Simulation summary

According to PBEsol, trigonal ordered AlAs0.5Sb0.5 (P3m1) (remark: doubtful: the gap is so narrow that the bands may be inverted) has a conduction-band effective mass of 0.10 mₑ.
At the PBEsol level, tetragonal barium silver bromide BaAg2Br8 (I422) (-1% uniaxial deformation along [110]) shows a lowest zone-center optical phonon frequency (negative if imaginary) of 33.42 cm⁻¹.
At the PBEsol level, orthorhombic cadmium zinc germanide CdZnGe (Cmcm) (remark: doubtful: the cell's symmetry or starting geometry may have kept it from a lower structure; without LO-TO splitting) shows a maximum zone-center phonon frequency (no LO-TO splitting) of 230 cm⁻¹.
According to HSE06, orthorhombic AlBN2 (Pmn21) has a computed smallest valence-to-conduction band gap at the same k-point of 6.018 eV.
According to M11-L, hexagonal intermetallic TaRh3 (P63/mmc) has a density of states N(E) averaged over approximately EF ± 0.2 eV of 0.649 states/eV per atom.
According to PBEsol, monoclinic barium calcium tin telluride Ba2CaSnTe4 (P2/m) has a static εr of 20.5.
At the HSE06 level, delafossite CoPdO2 (R-3m) (ε_biax = -1.6% in the (10-10) plane) shows a mean atomic volume of 9.9 A^3/atom.
According to r2SCAN, trigonal tantalum titanium vanadium carbide Ta3TiV2C6 (P3m1) has a unit-cell edge length a of 3.080 Å, a c of 14.97 Å, a theoretical density of 10.32 g/cc and an average nearest-neighbor distance of 2.164 Å.
Measurements on SiS2 (bulk chain structure of edge-sharing tetrahedra, Ibam) at ambient pressure find a highest zone-centre phonon of 630 cm⁻¹ (Raman). According to rev-vdW-DF2, CdI2-type silicon(IV) sulfide (at a pressure of 3 GPa) (remark: without LO-TO splitting) has a maximum zone-center phonon frequency (no LO-TO splitting) of 566 cm⁻¹.
At the PBEsol level, Ba2ScTaO6 (I4/mmm) (on the lattice of Ba2YTaO6) (remark: without LO-TO splitting) shows a maximum zone-center phonon frequency (no LO-TO splitting) of 731 cm⁻¹.
Experiment gives unstrained CuSrSeF (P4/nmm) a volume of 18.25 Å³/atom (diffraction). At the PET-OMAD-S (machine-learned potential) level, tetragonal CuSrSeF (P4/nmm) (+1% uniaxial deformation along [110]) shows a mean atomic volume of 17.6 A^3/atom.
According to r2SCAN, rhombohedral ordered Ga0.75Al1.25AsBi (R3m) (remark: metallic, and in good metals electrons carry most of the heat; the lattice part leaves out scattering by electrons, so may be too high) has a lowest zone-center optical phonon frequency (negative if imaginary) of 22.05 cm⁻¹, an average κL at 300 K of 10.56 W/(m·K), a κ_lat ⊥ c at 300 K of 12.83 W/(m·K) and an isotopically pure lattice thermal conductivity κ_pure at 300 K, averaged over x, y and z of 10.61 W/(m·K).